Simulation summary

Calculations on LiIrS2 (P-3m1) with GAM yield a volume per atom of 16.3 A^3/atom.
With LAK, we obtain for PdAs2 (palladium diarsenide) (C2/c) a formation energy from the elements of -0.31 eV atom⁻¹.
Calculations on SiSn (P-6m2) (ε_biax = +1% in the (0001) plane) with SCAN yield a computed lowest direct bandgap of 0.242 eV.
Calculations on GaAl3N4 (P3m1) (ε_[0001] = +1.2%, uniaxial) with DFT-HSE06 yield a computed lowest direct bandgap of 4.594 eV. In the lab, Al0.75Ga0.25N (alloy, wurtzite, P63mc) shows a band gap of 5.25 eV (film, 300 K, deep-UV photoluminescence).
Calculations on Nb2WRuC4 (P3m1) with PET-OMat-S (machine-learned potential) yield a volume per atom of 10.9 A^3/atom.
Calculations on ZrF4 (Fddd) (on the lattice of PtF4) with HSEsol+SOC yield a computed lowest direct bandgap of 7.737 eV.
With optB88-vdW, we obtain for Co4CuAgAl2 (Cmmm) (ε_biax = +4.5% in the (001) plane) an electronic density of states near the Fermi level (within about 0.2 eV) of 1.239 states/eV per atom, a spin polarization near EF of -72.40 %, a largest local magnetic moment (spin contribution) of 1.127 μ_B, a strain energy of 26.80 meV atom⁻¹ and an average in-plane stress (σxx + σyy)/2 (tensile > 0) of 7.538 GPa.
With DFT-HSE06, we obtain for Sr2CuZn (R3m) (ε_[11-20] = +3.6%, uniaxial) a computed band-gap energy of 0.00 eV.
With DFT-HSE06, we obtain for TaPt2 (Cmcm) (ε_[100] = -1.5%, uniaxial) a lowest zone-center optical phonon frequency (negative if imaginary) of 50.57 cm⁻¹.
With AFQMC, we obtain for c-boron arsenide a bulk elastic modulus of 145 GPa. In the lab, it shows a bulk modulus of 142 GPa (cubic, single crystal).
Calculations on GaAsO3 (R3m) with DFT-PBEsol yield a static εr of 10.0.
With r2SCAN+rVV10, we obtain for Hg3ZnSe2Te2 (Amm2) a volume per atom of 30.1 A^3/atom.
With GFN1-xTB (tight binding), we obtain for InGa5As6 (P31m) (ε_[11-20] = +1.5%, uniaxial) a strain energy of 1.313 meV atom⁻¹ and an applied uniaxial stress (σ > 0 for tension) of 1.176 GPa.
Calculations on LaRuZn (P-6m2) with PET-OMAD-S (machine-learned potential) yield a formation energy from the elements of -0.13 eV atom⁻¹.
Calculations on Cu4P (I4/m) with DFT (LDA) yield a volume per atom of 11.2 A^3/atom.
With DFT-r2SCAN, we obtain for TaMo2 (Cmcm) a dimensionless electron–phonon coupling λel-ph of 0.269 and an electron mean free path λ (300 K) of 16.01 nm.